DFT results

PBE run on Co3PtSi4 (R3), -1% uniaxial strain along [0001] finished: density of states within about 0.2 eV of the Fermi level = 0.441 states/eV per atom, energy relative to the unstrained cell = 0.944 meV/atom, uniaxial stress, positive in tension = -2.532 GPa
PBE run on lonsdaleite (carbon) (P6₃/mmc) finished: density = 3.488 g/cm³, mean distance to the nearest neighbour = 1.543 Å, lattice constant a = 2.513 Å, lattice constant c = 4.182 Å, mean distance from the C site to its 4 nearest neighbours = 1.549 Å; vs measured: a = 2.52, c = 4.12 Å (diffraction); C (hexagonal diamond (lonsdaleite, 2H), P63/mmc): density 3.52 g/cm³ (theoretical density from lattice constants)
PBEsol run on MgZnSe2 (P3m1), +2.25% uniaxial strain along [0001] finished: mean transverse strain = -0.630 %
PBEsol run on Y₆ScInN₈ (C2/m) finished: formation energy = -1.64 eV per atom
PBE run on CdZnNb2S7 (C2) finished: volume = 24.6 Å³ per atom
PBE run on ilmenite-type magnesium metastannate (remark: without LO-TO splitting) finished: highest zone-center phonon = 597 cm⁻¹
PBE run on YAlN₂ (R3m) finished: lowest optical phonon at the zone centre (negative if imaginary) = 134.9 cm⁻¹
PBE run on MgCdTe₂ (R3m) (remark: doubtful) finished: static dielectric constant = 9.9